Calculated properties

| Crystal | Space group | System | Method | Remark | Result | expt. |
|---|---|---|---|---|---|---|
| HfZrC2 | P4/mmm, tetragonal | - | PET-MAD-S 1.6 (machine-learned potential) | - | modulus of rigidity (Hill average) 166.1 GPa; polycrystalline Young's modulus (Hill) 393.6 GPa; elastic stiffness c11 418.8 GPa; elastic stiffness c12 125.8 GPa; elastic stiffness c13 80.66 GPa; elastic stiffness c33 462.3 GPa | - |
| SnSrTa2O6 | P4/mmm, tetragonal | - | r²SCAN | - | ΔE_f -2.59 eV per atom | - |
| Na6O2BrI | P4/mmm | +0.5% biaxial strain in the (100) plane | PBE+D4 | - | harmonic average of the effective mass of holes over crystal directions 1.363 m_e | - |
| InGaSSe | - | sheet | GGA-PBEsol | - | mean in-plane stiffness (2D Young's modulus) 59.45 N/m | - |
| ScNbO4 | P2_1, monoclinic | - | MACE-MPA-0 (machine-learned potential) | - | modulus of rigidity (Hill average) 79.08 GPa; polycrystalline Young's modulus (Hill) 208.5 GPa; polycrystalline Poisson's ratio ν (Hill average) 0.319; longitudinal wave speed c_L in a polycrystal 7.761 km/s; S-wave velocity of the polycrystalline material 4.005 km/s; elastic Debye temperature θ_D 594.4 K | - |
| alpha-GeTe | R3m, rhombohedral | under biaxial strain of +2.25% in the (0001) plane, other dimensions fixed | LDA | without LO-TO splitting | highest-frequency Γ mode without LO–TO splitting 115 cm⁻¹ | unstrained GeTe (rhombohedral ferroelectric, R3m): highest zone-centre phonon 127 cm⁻¹ (Raman scattering) |
| WMo | Amm2, orthorhombic | +1.5% [010] uniaxial strain, lateral dimensions fixed | EAM (force field) | - | energy difference ΔE with respect to the unstrained lattice 5.294 meV per atom; uniaxial stress (tension positive) 7.042 GPa | - |
| MoWO5 | Cmmm, orthorhombic | - | GGA-PBE | - | near-Fermi-level density of states (DOS, window half-width ≈ 0.4 eV) 0.347 states/eV per atom | - |
| VSnSe4 | - | two-dimensional (2D) nanosheet, -2% uniaxial strain along the shortest lattice vector | GGA-PBEsol | - | near-Fermi-level density of states (DOS, window half-width ≈ 0.2 eV) 0.363 states/eV per atom; energy difference ΔE with respect to the unstrained lattice 1.747 meV per atom; σ_2D (uniaxial, tensile positive) -0.796 N/m | - |
| ThGa2 | P6/mmm | -1.5% biaxial strain in the (0001) plane | LDA | - | volume 20.8 Å³ per atom | unstrained ThGa2 (P6/mmm): volume 22.17 Å³/atom (diffraction) |
| Zr2Ti2VN5 | R-3m | +0.8% biaxial strain in the (0001) plane | GGA-PBEsol | - | calculated E_g 0.00 eV | - |
| M-type LuTaO4 | C2/c, monoclinic | - | GGA-PBEsol | - | ΔE_f -3.31 eV per atom | - |